Simulation summary

crystal & space group & case & method & remark & result & experiment \\
\hline
Ti3S3Se2Te & No. 156 & - & GFN1-xTB (tight binding) & doubtful: it relaxed to a cell whose proportions differ from the given one's by over 8%; without LO-TO splitting & ω_max(Γ) 360 cm^-1 & - \\
Fr2TlScCl6 & No. 225 & - & r²SCAN & - & mean high-frequency relative permittivity 3.072; isotropically averaged refractive index n(λ → ∞) 1.753; double refraction (n_e − n_o) 0.000 & - \\
MgBe4S2Se3 & No. 44 & constrained to the CdBe4S2Se3 lattice & r²SCAN & - & static relative permittivity 8.0 & - \\
Ag5Al & No. 123 & [100] axis strained uniaxially by -1.5% & PET-OMAD-S (machine-learned potential) & - & average volume per atom 16.3 A^3/atom & - \\
HfV4 & No. 12 & - & MACE-MPA-0 (machine-learned potential) & doubtful: it relaxed to a cell whose proportions differ from the given one's by over 8% & bulk modulus K 118 GPa & - \\
HfTaTi2N4 & No. 65 & - & LDA & - & average volume per atom 10.0 A^3/atom & - \\
ordered CaMg0.5Zn0.5Ga2Al & No. 21 & - & r²SCAN & - & mean nearest-neighbour (NN) distance of zinc for a coordination number of 8 2.786 Å & - \\
PdIrGe & P4/nmm & - & r²SCAN & - & E_f -0.25 eV/atom & - \\
C3Si & Pmma & - & LDA & - & lowest optical-branch frequency at the BZ center (negative for an imaginary mode) 263.3 cm^-1 & - \\
Ti3NiPd2Ge3 & Amm2 & +4.5% uniaxial strain along [100] & LDA & - & density of states N(E) averaged over approximately E_F ± 0.2 eV 0.663 states/eV per atom; strain energy per atom 13.44 meV atom⁻¹; σ_uniaxial (tensile > 0) 6.849 GPa & - \\
NaAlSeS & No. 5 & - & MN12-SX & - & calculated bandgap energy 3.90 eV & - \\
ordered GaP0.6As0.4 & No. 44 & - & SCAN & doubtful: it includes the strain energy of another functional's geometry & E_f -0.42 eV/atom & - \\
HfNb2 & Cmmm & on the lattice of TaNb2 & r²SCAN & - & density of states N(E) averaged over approximately E_F ± 0.2 eV 1.292 states/eV per atom & - \\
NiGe & No. 129 & - & RPA@r2SCAN & - & E_f -0.14 eV/atom & - \\
KNa2H3 & No. 71 & - & PBEsol & - & average volume per atom 17.0 A^3/atom & - \\
Zn6S2Te3Se & No. 1 & - & HSE06 & - & calculated bandgap energy 2.16 eV & - \\
HfNb2O7 & No. 205 & - & PBEsol & - & average volume per atom 19.5 A^3/atom & - \\
In2PbICl5 & No. 1 & - & r²SCAN & - & E_f -1.19 eV/atom & - \\
AuIrSe2 & No. 166 & constrained to the AuIrS2 lattice & HSE06 & - & average nearest-neighbour interatomic distance 2.303 Å; average Se-site bond length (4 nearest neighbors) 2.354 Å & - \\
Ta3Mn & No. 123 & - & PET-OMat-S (machine-learned potential) & - & E_f -0.11 eV/atom & - \\
Ba2PbF6 & No. 71 & (010) biaxial strain, ε = +0.8% & HSE06 & - & calculated E_g (direct) 6.740 eV; strain energy per atom 0.772 meV atom⁻¹; average in-plane stress (tensile positive) 0.805 GPa & - \\
ZnSnO3 & C2/m & - & MVS & - & calculated bandgap energy 2.50 eV & ZnSnO3 (R-3): optical gap = 3.7 eV (at an unstated temperature, by optical absorption) \\
TiWRu4Al2 & No. 123 & - & PBEsol & - & density of states N(E) averaged over approximately E_F ± 0.2 eV 0.098 states/eV per atom; G_Hill 136.7 GPa; Young's modulus E in the Hill approximation 348.3 GPa; C11 438.1 GPa; C12 175.3 GPa; C13 160.3 GPa & - \\
Y2CN2O2 & No. 164 & - & mBJ & - & calculated bandgap energy 5.52 eV & - \\